Simulation summary

[SCAN+rVV10] HfSi5N8 (space group I-4, #82), ε_biax = +1% in the (001) plane: atomic volume = 10.4 A^3/atom
[r2SCAN+D3(BJ)] CsCuAs (space group C2/m), -0.5% biaxial strain in the (100) plane: atomic volume = 30.2 A^3/atom
[MS0] Pt7Al (space group Fm-3m, #225), under 2 GPa pressure: atomic volume = 14.4 A^3/atom
[r2SCAN+D3(BJ)] SO3 (space group P2_1/c, #14): atomic volume = 12.6 A^3/atom [measured: volume 13.78 Å³/atom (diffraction)]
[hybrid DFT (HSE06)] Li2HgSiSe4 (space group I-42m, #121): atomic volume = 24.0 A^3/atom
[r2SCAN+rVV10] W4Te5S3 (space group Cm, #8): atomic volume = 23.0 A^3/atom
[MACE-MPA-0 (machine-learned potential)] LiHg2GaTe4 (space group I-4, #82): atomic volume = 33.8 A^3/atom
[DFT (LDA)] MoIrRu3Ni3 (space group P-4m2): atomic volume = 12.3 A^3/atom
[PET-OMat-S (machine-learned potential)] Ga3B2SbN3As3 (space group P31m, #157), under 1.5 GPa pressure: atomic volume = 15.1 A^3/atom
[hybrid DFT (HSE06)] Ac2HfN2O2 (space group I4/mmm, #139): atomic volume = 16.3 A^3/atom
[DFT (PBEsol)] Sc3CoGa3Ge2 (space group P-62m, #189), +0.75% strain applied along the [1-100] axis: atomic volume = 16.4 A^3/atom
[AM05] double perovskite Ba2CdWO6: atomic volume = 14.5 A^3/atom
[DFT (r2SCAN)] Y4Hf3Zr3O18 (space group Cm, #8), under 5 GPa pressure: atomic volume = 13.7 A^3/atom
[PET-MAD-S 1.6 (machine-learned potential)] Zr6CO2 (space group P-31m, #162): atomic volume = 16.2 A^3/atom
[r2SCAN+D3(BJ)-ATM] C2H2N2O (space group Pnma, #62): atomic volume = 10.9 A^3/atom
[DFT (PBEsol)] InGaAs2 (space group R-3m, #166): atomic volume = 20.6 A^3/atom
[hybrid DFT (HSE06)] Y4SeO2 (space group R-3m), +0.5% biaxial strain in the (11-20) plane: atomic volume = 19.6 A^3/atom
[DFT (PBEsol)] In12C2P3N (space group P1, #1), ε_biax = -1.2% in the (001) plane: atomic volume = 19.9 A^3/atom
[DFT (r2SCAN)] Cr4Al11 (space group P-1, #2), under 4 GPa pressure (remark: doubtful: the cells may differ in a second way, such as a distortion that only some of them made, so their differences needn't come from the stated change): atomic volume = 13.9 A^3/atom
[DFT (LDA)] GaP (space group R-3m): atomic volume = 19.8 A^3/atom [measured: GaP (F-43m): volume 20.24 Å³/atom (diffraction)]
[DFT (PBEsol)] Zr2Au4Ag3 (space group C2/m, #12): atomic volume = 17.7 A^3/atom
[DFT (r2SCAN)] Nb8Au (space group I4/mmm, #139): atomic volume = 17.9 A^3/atom
[DFT (r2SCAN)] hcp Rh (remark: doubtful): atomic volume = 13.8 A^3/atom [measured: Rh (Fm-3m): volume 13.75 Å³/atom (diffraction)]
[DFT (r2SCAN)] wurtzite-stannite Cu2HgSiS4: atomic volume = 19.2 A^3/atom